Computed values

GGA-PBEsol predicts that AuAgCo4Y6 (I4/mmm, #139) has an elastic tensor component C13 of 67.24 GPa, an elastic tensor component C33 of 146.7 GPa, an elastic tensor component C44 of 34.42 GPa, a largest local spin magnetic moment μ_spin of 0.617 Bohr magnetons, a VRH Poisson's ratio of 0.319 and a longitudinal wave velocity of the polycrystalline aggregate of 4.292 km/s.
rVV10 gives UNCl (P4/nmm, #129) a ρ_calc of 8.706 g/cc, a mean nearest-neighbor separation of 2.571 Å, a lattice constant a of 3.914 Å, a c lattice constant of 7.160 Å and an average of the 4 shortest interatomic distances from the Cl site of 3.152 Å. In the lab, it shows a = 3.979, c = 6.811 Å.